DFT results

1. Li7Mn2Sn4O14 (C2): r2SCAN+U net magnetic moment μ 0.0 Bohr magnetons per atom
2. BeCN2 (I-4m2): r²SCAN net magnetic moment μ 0.0 Bohr magnetons per atom
3. NaCa3TiO5 (C2/m): r²SCAN net magnetic moment μ 0.0 Bohr magnetons per atom
4. LiSc5S8 (C2/m): r²SCAN net magnetic moment μ 0.0 Bohr magnetons per atom
5. TaVSi (P4/nmm): r²SCAN net magnetic moment μ 0.0 Bohr magnetons per atom
6. K3Fe8F24 (Pm-3m): r2SCAN+U+rVV10 net magnetic moment μ 0.1 Bohr magnetons per atom
7. YCuTe2 (P3m1): HSE06 net magnetic moment μ 0.0 Bohr magnetons per atom
8. SnS8 (I-4): PBE net magnetic moment μ 0.0 Bohr magnetons per atom
9. Ta5CoGe2 (I4/mcm): PBE net magnetic moment μ 0.0 Bohr magnetons per atom
10. wurtzite ZnS: PBE net magnetic moment μ 0.0 Bohr magnetons per atom
11. Na5Lu3Fe2O10 (C2/m): r2SCAN+U (remark: the magnetic order is undecided) net magnetic moment μ 0.5 Bohr magnetons per atom
12. MnPtBe2 (F-43m): r²SCAN net magnetic moment μ 0.9 Bohr magnetons per atom
13. CaPm4S4 (P3m1): r2SCAN+rVV10 (remark: 4f moments left out) net magnetic moment μ 0.0 Bohr magnetons per atom
14. CoF2·2H2O (Imm2): r2SCAN+U+rVV10 net magnetic moment μ 0.0 Bohr magnetons per atom
15. Fe3Sc2Ga3Se12 (P63): r²SCAN (remark: the magnetic order is undecided) net magnetic moment μ 0.2 Bohr magnetons per atom
16. ZrFeH3 (Cmcm): PBEsol (remark: the magnetic order is undecided) net magnetic moment μ 0.0 Bohr magnetons per atom
17. Rh2CoSn (I4/mmm): r²SCAN net magnetic moment μ 0.7 Bohr magnetons per atom [measured: saturation moment per atom = 0.61 μB]
18. Cs5CuSe3 (R3m): PBE net magnetic moment μ 0.0 Bohr magnetons per atom
19. BaRh2PbBi (I4mm): r²SCAN net magnetic moment μ 0.1 Bohr magnetons per atom
20. CsLaSn (Pnma): r²SCAN net magnetic moment μ 0.0 Bohr magnetons per atom
21. BaB2OF6 (C2/c): PBE net magnetic moment μ 0.0 Bohr magnetons per atom
22. NiFeF6 (P4/m): r2SCAN+U net magnetic moment μ 0.0 Bohr magnetons per atom
23. Sn3As4 (P-43m): r2SCAN+rVV10 net magnetic moment μ 0.0 Bohr magnetons per atom
24. Ta3Ni4Bi2 (I4/mmm): r²SCAN net magnetic moment μ 0.0 Bohr magnetons per atom
25. CsNbBr3 (P-6m2): r2SCAN+rVV10 net magnetic moment μ 0.0 Bohr magnetons per atom
26. Na6BiSb (P4/nmm): r2SCAN+rVV10 net magnetic moment μ 0.0 Bohr magnetons per atom
27. HfOsB2 (Pnma): r²SCAN net magnetic moment μ 0.0 Bohr magnetons per atom
28. ScMnC2 (P63/mmc): r²SCAN net magnetic moment μ 0.0 Bohr magnetons per atom
29. Na3SbSe3 (Pm-3m): r2SCAN+rVV10 net magnetic moment μ 0.0 Bohr magnetons per atom
30. spinel Y2CdSe4: r2SCAN+rVV10 net magnetic moment μ 0.0 Bohr magnetons per atom
31. YAlCl6 (Cc): r2SCAN+rVV10 net magnetic moment μ 0.0 Bohr magnetons per atom
32. GaAl3O6 (R3): PBE net magnetic moment μ 0.0 Bohr magnetons per atom